| Compound | Symmetry | System | Theory | Remark | Result | experiment |
|---|---|---|---|---|---|---|
| BiSbSe3 | - | neutral Bi-on-Se antisite (next to 3 Bi) in a sheet, under +1.5% of biaxial strain in its plane, 35-atom cell | DFT-PBEsol | - | thickness excluding van der Waals radii 7.256 Å; average outward displacement of the defect's nearest neighbors -0.051 Å; maximum displacement of a host atom from its unrelaxed position 0.115 Å | - |
| Sn3GeS7Se | P3m1 | - | PET-OMAD-S+D3(BJ) (machine-learned potential) | - | formation enthalpy -0.50 eV per atom | - |
| TaNbCr4 | F-43m | Zr substituting for Ta, 1 in 4 | DFT-PBEsol | - | cell parameter a 6.884 Å; mean distance between the dopant and its 16 nearest neighbours 2.904 Å; volume change per atom 1.047 % | - |
| YAlN₂ (112̄0) surface | P3m1 | 3.4 Å thick layer | PET-MAD-S 1.6+D3(BJ) (machine-learned potential) | - | surface energy 1.12 J/m2 | - |
| cubic BN | - | C on the N site (C(N)), 1 in every 27 substituted | PBE+D3(BJ) | doubtful: it includes the strain energy of another functional's geometry | energy of substitution 4.51 eV | - |
| Ta₂O₅ | Cmmm | - | DFT-PBEsol | - | atomic volume 13.8 A^3/atom | Ta2O5 (Pmmm): volume = 12.73 Å³/atom (diffraction) |
| La3SiI5 | P-1 | (010) surface, 8.7 Å film | hybrid DFT (HSE06) | - | calculated smallest direct gap 0.998 eV | - |
| GaN | - | slab model of the (101̄0) surface, ca. 8 Å thick, outermost gallium exchanged for boron | DFT-PBE | - | E_vac − E_CBM 3.84 eV | - |
| Mn₂SbBi | P6̄m2 | - | DFT-PBE | - | DOS near EF (about ±0.2 eV) 0.533 states/eV per atom; Fermi velocity averaged over the Fermi surface 5.158 10⁵ m/s; spin polarisation of the electronic states near the Fermi level 2.79 %; max. atomic spin moment ms 3.315 Bohr magnetons | - |
| rock salt NaCl (001) surface | Fm3̄m | 14.0 Å thick layer | SCAN | - | calculated band gap Eg 5.91 eV | bulk NaCl (rock salt (B1), Fm-3m): band gap = 8.44 eV |
| cerussite (PbCO₃) | - | (010)-oriented surface, 7.9 Å thick layer | DFT-PBE | - | surface energy 0.33 J/m2 | - |
| Sr₂TiSnO₆ | Fm3̄m | - | DFT (LDA) | - | formation enthalpy -3.10 eV per atom | - |